First-principles data

We ran PBEsol on ordered Hf0.5Zr0.5O2 [#115] and found that its enthalpy of formation is -3.55 eV/atom.
Measurements on TiPt (Pm-3m) find a volume of 16.26 Å³/atom (diffraction). When B2 TiPt is calculated with PBE, the mean atomic volume is 16.1 Å³/atom.
We ran PBEsol on Cu4NH [#215] (in the unit cell of Cu4NF) (remark: without LO-TO splitting) and found that its highest optical phonon frequency at Γ is 838 cm-1.
We ran PET-OMat-S (machine-learned potential) on ordered In0.75Ga0.25N [#160] (remark: without LO-TO splitting) and found that its highest optical phonon frequency at Γ is 620 cm-1.
When a 2D form of HfZrS2Se2 is calculated with HSE06@PBE, the EA is 4.86 eV.
When W2Mo2SSe7 [P3m1] is calculated with LDA, the calculated bandgap energy is 0.50 eV.
In the lab, SiO2 (amorphous) shows an electron mass of 0.5 m_e (film, tunnelling effective mass, thermally grown thin oxide, Fowler-Nordheim tunnelling). We ran r²SCAN on SiO2 [#180] (uniaxially strained by -0.5% along [0001]) and found that its conduction-band effective mass is 0.52 m_e.
We ran PBE on TaNbVSi6 [P2] and found that its unit-cell edge length a is 4.714 Å, its length of lattice vector b is 6.526 Å, its cell parameter along the c axis is 4.755 Å, its theoretical density is 6.447 g/cm³, its average nearest-neighbor distance is 2.534 Å and its conventional unit cell angle β is 119.7 deg.